First-principles data

Calculations on PdCrO4 in Cmmm (spins 120° spiral) with PBEsol yield a lattice parameter a of 6.256 Å, a b lattice parameter of 6.325 Å, a unit-cell parameter c of 2.996 Å, a ρ of 6.232 g/cm³ and a mean nearest-neighbour (NN) spacing of 1.879 Å.
With PBEsol, we obtain for Al₆N₅P in R3 a polycrystalline transverse sound velocity of 5.480 km s⁻¹ and a θ_D from the mean sound velocity of 797.6 K.
With SOGGA11, we obtain for InAgSnCu in Pmm2 a formation energy per atom of 0.0 eV per atom.
With HSE06, we obtain for FeNaSb₂O₆ in R3 (lattice fixed to that of NaFeBi₂O₆) a magnetic moment per atom of 0.5 μ_B/atom.
Calculations on InAgAuCu in I4̄m2 (pressure: 6 GPa) with PBEsol yield a cell volume per atom of 16 Å^3/atom.
Calculations on Co₇W in Fm3̄m (+1% (001) biaxial strain) with v2-sregTM yield a magnetic moment per atom of 1.0 μ_B/atom.
Calculations on 3R graphite (carbon) (pressure: 4 GPa) with r2SCAN+rVV10 yield a dilatation ΔV/V of -6.896 %.
With rSCAN, we obtain for Mn₂LaSr₂O₇ in I4mm (spin-restricted) (remark: doubtful: it includes the strain energy of another functional's geometry) an energy relative to the FM-initialized state of 1936 meV per Mn atom.
With optPBE-vdW, we obtain for a 2D form of ordered Hf₀.₈Zr₀.₂Se₂ (isotropic in-plane strain of +0.75%) a valence band maximum below the vacuum level of 5.9 eV.
With r2SCAN, we obtain for MnCa₂SbO₆ in C2/m (under +3.6% shear between [001] and [010]) (remark: not the ground state) a magnetic moment per atom of 0.4 μ_B/atom.
Calculations on In₂MgSiN₄ in I4̄2m with PET-OMat-S (machine-learned potential) yield a compression modulus of 140 GPa.
As measured, CdTe (P63mc) has a band gap of 1.47 eV (film, UV-Vis absorption). As measured, unstrained CdTe (F-43m) has a hole mass of 0.72 mₑ (of the heavy hole). With HSE06, we obtain for wurtzite CdTe in P63mc (+3.6% shear strain between [11-20] and [1-100]) a calculated minimum direct band gap of 1.465 eV, a reciprocal of the direction-averaged inverse hole effective mass of 0.268 m0, a strain energy of 1.960 meV/atom and a σ_shear of 0.495 GPa.